PBEsol predicts that LaGeBi in Cmcm has a lowest principal resistivity ρ_min at 300 K (phonon scattering only) of 10.86 μΩ·cm, a resistivity anisotropy ρ_max/ρ_min of 7.64 and a line resistivity at 8 nm linewidth and 300 K (square cross-section) of 29.4 μΩ·cm.
PBEsol predicts that L10 CoPt has a lowest principal resistivity ρ_min at 300 K (phonon scattering only) of 3.62 μΩ·cm, an average phonon-limited current spin polarization of 69 %, an unsigned mean current spin polarisation with phonon scattering alone of 69 % and a maximum spin polarization of the phonon-limited current over all directions of 72 %.
PBEsol predicts that ordered K₂.₅Li₂.₅Sb in P3̄m1 has a lowest principal resistivity ρ_min at 300 K (phonon scattering only) of 11.97 μΩ·cm, a resistivity anisotropy ρ_max/ρ_min of 5.55, a phonon contribution to the electrical resistivity at 77 K (Ziman formula) of 3.62 μΩ·cm, a relative temperature coefficient of the electron-phonon resistivity, d(ln ρ)/dT, at 300 K of 0.345 % per K, a τ_Drude(300 K) of 38.4 fs and a DFT-PBEsol intraband plasma frequency of 2.78 eV.
PBEsol predicts that Pd2AuIn in I4/mmm has a lowest principal resistivity ρ_min at 300 K (phonon scattering only) of 3.64 μΩ·cm, a resistivity anisotropy ρ_max/ρ_min of 1.81, a phonon contribution to the electrical resistivity at 77 K (Ziman formula) of 1.03 μΩ·cm, a relative temperature coefficient of the electron-phonon resistivity, d(ln ρ)/dT, at 300 K of 0.347 % per K, a τ_Drude(300 K) of 23.4 fs and a DFT-PBEsol intraband plasma frequency of 6.35 eV.
PBEsol predicts that LiNiAl₅ in P4/mmm has a lowest principal resistivity ρ_min at 300 K (phonon scattering only) of 9.88 μΩ·cm, a resistivity anisotropy ρ_max/ρ_min of 1.22, a phonon contribution to the electrical resistivity at 77 K (Ziman formula) of 1.22 μΩ·cm, a relative temperature coefficient of the electron-phonon resistivity, d(ln ρ)/dT, at 300 K of 0.39 % per K, a τ_Drude(300 K) of 13.6 fs and a DFT-PBEsol intraband plasma frequency of 5.86 eV.
PBEsol gives KBaSb2O6 in Fm-3m a lowest principal resistivity ρ_min at 300 K (phonon scattering only) of 45.47 μΩ·cm, a resistivity anisotropy ρ_max/ρ_min of 1.00, a phonon contribution to the electrical resistivity at 77 K (Ziman formula) of 1.52 μΩ·cm, a relative temperature coefficient of the electron-phonon resistivity, d(ln ρ)/dT, at 300 K of 0.49 % per K, a τ_Drude(300 K) of 6.8 fs and a DFT-PBEsol intraband plasma frequency of 3.99 eV.
r2SCAN predicts that SrNiP in P63/mmc has a lowest principal resistivity ρ_min at 300 K (phonon scattering only) of 13.16 μΩ·cm, a resistivity anisotropy ρ_max/ρ_min of 61.51, an electrical resistivity due to phonon scattering at 77 K, calculated with Ziman's formula and the r2SCAN functional of 2.56 μΩ·cm, a r2SCAN phonon-limited TCR at 300 K of 0.38 % per K, a r2SCAN Drude scattering time τ at 300 K of 13.0 fs and a r2SCAN plasma frequency of 4.39 eV.
PBEsol predicts that LiMgCuBe₃ in R3m has a lowest principal resistivity ρ_min at 300 K (phonon scattering only) of 7.64 μΩ·cm, a resistivity anisotropy ρ_max/ρ_min of 1.15, a phonon contribution to the electrical resistivity at 77 K (Ziman formula) of 0.43 μΩ·cm, a relative temperature coefficient of the electron-phonon resistivity, d(ln ρ)/dT, at 300 K of 0.48 % per K, a τ_Drude(300 K) of 18.5 fs and a DFT-PBEsol intraband plasma frequency of 5.62 eV.
PBEsol gives YCoAl₅ in P4/mmm a lowest principal resistivity ρ_min at 300 K (phonon scattering only) of 7.71 μΩ·cm, a resistivity anisotropy ρ_max/ρ_min of 2.86, a phonon contribution to the electrical resistivity at 77 K (Ziman formula) of 0.98 μΩ·cm, a relative temperature coefficient of the electron-phonon resistivity, d(ln ρ)/dT, at 300 K of 0.39 % per K, a τ_Drude(300 K) of 24.3 fs and a DFT-PBEsol intraband plasma frequency of 4.52 eV.
PBEsol gives NaAuZn in P4/nmm a lowest principal resistivity ρ_min at 300 K (phonon scattering only) of 13.79 μΩ·cm, a resistivity anisotropy ρ_max/ρ_min of 3.32 and a line resistivity at 8 nm linewidth and 300 K (square cross-section) of 27.4 μΩ·cm.
r2SCAN predicts that NiCuSb₂ in P3̄m1 has a lowest principal resistivity ρ_min at 300 K (phonon scattering only) of 7.96 μΩ·cm, a resistivity anisotropy ρ_max/ρ_min of 1.71, an electrical resistivity due to phonon scattering at 77 K, calculated with Ziman's formula and the r2SCAN functional of 1.69 μΩ·cm, a r2SCAN phonon-limited TCR at 300 K of 0.35 % per K, a r2SCAN Drude scattering time τ at 300 K of 13.6 fs and a r2SCAN plasma frequency of 6.23 eV.
PBEsol gives VRuOsGa in F4̄3m a lowest principal resistivity ρ_min at 300 K (phonon scattering only) of 22.25 μΩ·cm, a resistivity anisotropy ρ_max/ρ_min of 1.00, a phonon contribution to the electrical resistivity at 77 K (Ziman formula) of 2.97 μΩ·cm, a relative temperature coefficient of the electron-phonon resistivity, d(ln ρ)/dT, at 300 K of 0.37 % per K, a τ_Drude(300 K) of 24.3 fs and a DFT-PBEsol intraband plasma frequency of 3.01 eV.
r2SCAN predicts that NiCuSn₂ in P6₃/mmc has a lowest principal resistivity ρ_min at 300 K (phonon scattering only) of 6.88 μΩ·cm, a resistivity anisotropy ρ_max/ρ_min of 2.07, an electrical resistivity due to phonon scattering at 77 K, calculated with Ziman's formula and the r2SCAN functional of 1.40 μΩ·cm, a r2SCAN phonon-limited TCR at 300 K of 0.36 % per K, a r2SCAN Drude scattering time τ at 300 K of 19.3 fs and a r2SCAN plasma frequency of 5.52 eV.
PBEsol predicts that BaRuBH in P4/nmm has a lowest principal resistivity ρ_min at 300 K (phonon scattering only) of 118.21 μΩ·cm, a resistivity anisotropy ρ_max/ρ_min of 69.45, a phonon contribution to the electrical resistivity at 77 K (Ziman formula) of 30.41 μΩ·cm, a relative temperature coefficient of the electron-phonon resistivity, d(ln ρ)/dT, at 300 K of 0.37 % per K, a τ_Drude(300 K) of 10.0 fs and a DFT-PBEsol intraband plasma frequency of 1.67 eV.
PBEsol gives CaNi₂Ge₂ in I4/mmm a lowest principal resistivity ρ_min at 300 K (phonon scattering only) of 15.67 μΩ·cm, a resistivity anisotropy ρ_max/ρ_min of 1.19, a phonon contribution to the electrical resistivity at 77 K (Ziman formula) of 3.16 μΩ·cm, a relative temperature coefficient of the electron-phonon resistivity, d(ln ρ)/dT, at 300 K of 0.356 % per K, a τ_Drude(300 K) of 9.9 fs and a DFT-PBEsol intraband plasma frequency of 5.30 eV.
r2SCAN gives LiNiH2 in P4/mmm a lowest principal resistivity ρ_min at 300 K (phonon scattering only) of 4.43 μΩ·cm, a resistivity anisotropy ρ_max/ρ_min of 3.50, an electrical resistivity due to phonon scattering at 77 K, calculated with Ziman's formula and the r2SCAN functional of 0.22 μΩ·cm, a r2SCAN phonon-limited TCR at 300 K of 0.556 % per K, a r2SCAN Drude scattering time τ at 300 K of 24.5 fs and a r2SCAN plasma frequency of 5.86 eV.
PBEsol predicts that Sc₂CO in P4/mmm has a lowest principal resistivity ρ_min at 300 K (phonon scattering only) of 14.11 μΩ·cm, a resistivity anisotropy ρ_max/ρ_min of 1.10, a phonon contribution to the electrical resistivity at 77 K (Ziman formula) of 0.44 μΩ·cm, a relative temperature coefficient of the electron-phonon resistivity, d(ln ρ)/dT, at 300 K of 0.53 % per K, a τ_Drude(300 K) of 36.8 fs and a DFT-PBEsol intraband plasma frequency of 3.02 eV.
PBEsol gives NbBC in Cmcm a lowest principal resistivity ρ_min at 300 K (phonon scattering only) of 9.39 μΩ·cm, a resistivity anisotropy ρ_max/ρ_min of 13.11, a phonon contribution to the electrical resistivity at 77 K (Ziman formula) of 1.39 μΩ·cm, a relative temperature coefficient of the electron-phonon resistivity, d(ln ρ)/dT, at 300 K of 0.43 % per K, a τ_Drude(300 K) of 8.0 fs and a DFT-PBEsol intraband plasma frequency of 6.37 eV.
r2SCAN gives LiPd in P6̄m2 a lowest principal resistivity ρ_min at 300 K (phonon scattering only) of 2.24 μΩ·cm, a resistivity anisotropy ρ_max/ρ_min of 4.23, an electrical resistivity due to phonon scattering at 77 K, calculated with Ziman's formula and the r2SCAN functional of 0.47 μΩ·cm, a r2SCAN phonon-limited TCR at 300 K of 0.37 % per K, a r2SCAN Drude scattering time τ at 300 K of 41.5 fs and a r2SCAN plasma frequency of 6.26 eV.
r2SCAN gives NaCa₃N in P6₃/mmc a lowest principal resistivity ρ_min at 300 K (phonon scattering only) of 6.86 μΩ·cm, a resistivity anisotropy ρ_max/ρ_min of 3.50, an electrical resistivity due to phonon scattering at 77 K, calculated with Ziman's formula and the r2SCAN functional of 2.15 μΩ·cm, a r2SCAN phonon-limited TCR at 300 K of 0.37 % per K, a r2SCAN Drude scattering time τ at 300 K of 32.6 fs and a r2SCAN plasma frequency of 3.38 eV.
PBEsol predicts that CsSc₃Bi₂Te₂ in P3m1 has a lowest principal resistivity ρ_min at 300 K (phonon scattering only) of 38.85 μΩ·cm, a resistivity anisotropy ρ_max/ρ_min of 8.20, a phonon contribution to the electrical resistivity at 77 K (Ziman formula) of 9.34 μΩ·cm, a relative temperature coefficient of the electron-phonon resistivity, d(ln ρ)/dT, at 300 K of 0.36 % per K, a τ_Drude(300 K) of 26.8 fs and a DFT-PBEsol intraband plasma frequency of 1.82 eV.
PBEsol predicts that ZrGaAl₂ in I4/mmm has a lowest principal resistivity ρ_min at 300 K (phonon scattering only) of 11.32 μΩ·cm, a resistivity anisotropy ρ_max/ρ_min of 1.11, a phonon contribution to the electrical resistivity at 77 K (Ziman formula) of 1.42 μΩ·cm, a relative temperature coefficient of the electron-phonon resistivity, d(ln ρ)/dT, at 300 K of 0.383 % per K, a τ_Drude(300 K) of 18.5 fs and a DFT-PBEsol intraband plasma frequency of 4.75 eV.
PBEsol gives RaRu₂P₂ in I4/mmm a lowest principal resistivity ρ_min at 300 K (phonon scattering only) of 19.00 μΩ·cm, a resistivity anisotropy ρ_max/ρ_min of 1.43, a phonon contribution to the electrical resistivity at 77 K (Ziman formula) of 2.89 μΩ·cm, a relative temperature coefficient of the electron-phonon resistivity, d(ln ρ)/dT, at 300 K of 0.39 % per K, a τ_Drude(300 K) of 22.5 fs and a DFT-PBEsol intraband plasma frequency of 3.21 eV.
PBEsol gives LiMoN2 in R3m a lowest principal resistivity ρ_min at 300 K (phonon scattering only) of 94.48 μΩ·cm, a resistivity anisotropy ρ_max/ρ_min of 3.70, a phonon contribution to the electrical resistivity at 77 K (Ziman formula) of 17.23 μΩ·cm, a relative temperature coefficient of the electron-phonon resistivity, d(ln ρ)/dT, at 300 K of 0.40 % per K, a τ_Drude(300 K) of 1.9 fs and a DFT-PBEsol intraband plasma frequency of 4.51 eV.
PBEsol gives CsAuZn₂ in R3̄m a lowest principal resistivity ρ_min at 300 K (phonon scattering only) of 16.48 μΩ·cm, a resistivity anisotropy ρ_max/ρ_min of 12.02, a phonon contribution to the electrical resistivity at 77 K (Ziman formula) of 5.39 μΩ·cm, a relative temperature coefficient of the electron-phonon resistivity, d(ln ρ)/dT, at 300 K of 0.34 % per K, a τ_Drude(300 K) of 8.8 fs and a DFT-PBEsol intraband plasma frequency of 4.84 eV.
PBEsol gives LiPt₂Cu in Pmm2 a lowest principal resistivity ρ_min at 300 K (phonon scattering only) of 4.05 μΩ·cm, a resistivity anisotropy ρ_max/ρ_min of 3.07, a phonon contribution to the electrical resistivity at 77 K (Ziman formula) of 0.93 μΩ·cm, a relative temperature coefficient of the electron-phonon resistivity, d(ln ρ)/dT, at 300 K of 0.36 % per K, a τ_Drude(300 K) of 21.4 fs and a DFT-PBEsol intraband plasma frequency of 6.39 eV.
PBEsol predicts that V₂C in Pnnm has a lowest principal resistivity ρ_min at 300 K (phonon scattering only) of 27.04 μΩ·cm, a resistivity anisotropy ρ_max/ρ_min of 1.25, a phonon contribution to the electrical resistivity at 77 K (Ziman formula) of 2.29 μΩ·cm, a relative temperature coefficient of the electron-phonon resistivity, d(ln ρ)/dT, at 300 K of 0.43 % per K, a τ_Drude(300 K) of 19.2 fs and a DFT-PBEsol intraband plasma frequency of 2.93 eV.
PBEsol predicts that ZrSnTe in P4/nmm has a lowest principal resistivity ρ_min at 300 K (phonon scattering only) of 21.24 μΩ·cm, a resistivity anisotropy ρ_max/ρ_min of 7.55, a phonon contribution to the electrical resistivity at 77 K (Ziman formula) of 4.84 μΩ·cm, a relative temperature coefficient of the electron-phonon resistivity, d(ln ρ)/dT, at 300 K of 0.36 % per K, a τ_Drude(300 K) of 29.0 fs and a DFT-PBEsol intraband plasma frequency of 2.38 eV.
PBEsol predicts that La2ON in R-3m has a lowest principal resistivity ρ_min at 300 K (phonon scattering only) of 16.54 μΩ·cm, a resistivity anisotropy ρ_max/ρ_min of 1.02, a phonon contribution to the electrical resistivity at 77 K (Ziman formula) of 1.58 μΩ·cm, a relative temperature coefficient of the electron-phonon resistivity, d(ln ρ)/dT, at 300 K of 0.41 % per K, a τ_Drude(300 K) of 10.5 fs and a DFT-PBEsol intraband plasma frequency of 5.28 eV.
When NbN (Fm-3m) is measured, the plasma energy is 7.17 eV (film, 295 K, Drude-Lorentz fit to published optical spectra). PBEsol gives epsilon-NbN in P63/mmc a lowest principal resistivity ρ_min at 300 K (phonon scattering only) of 16.73 μΩ·cm, a resistivity anisotropy ρ_max/ρ_min of 1.06, a phonon contribution to the electrical resistivity at 77 K (Ziman formula) of 1.08 μΩ·cm, a relative temperature coefficient of the electron-phonon resistivity, d(ln ρ)/dT, at 300 K of 0.49 % per K, a τ_Drude(300 K) of 38.1 fs and a DFT-PBEsol intraband plasma frequency of 2.74 eV.
PBEsol gives SrHf2N3 in P-3m1 a lowest principal resistivity ρ_min at 300 K (phonon scattering only) of 20.11 μΩ·cm, a resistivity anisotropy ρ_max/ρ_min of 1.24, a phonon contribution to the electrical resistivity at 77 K (Ziman formula) of 2.09 μΩ·cm, a relative temperature coefficient of the electron-phonon resistivity, d(ln ρ)/dT, at 300 K of 0.44 % per K, a τ_Drude(300 K) of 9.3 fs and a DFT-PBEsol intraband plasma frequency of 4.94 eV.
PBEsol predicts that HfTaCN in P4/mmm has a lowest principal resistivity ρ_min at 300 K (phonon scattering only) of 15.00 μΩ·cm, a resistivity anisotropy ρ_max/ρ_min of 1.03 and a line resistivity at 8 nm linewidth and 300 K (square cross-section) of 21.1 μΩ·cm.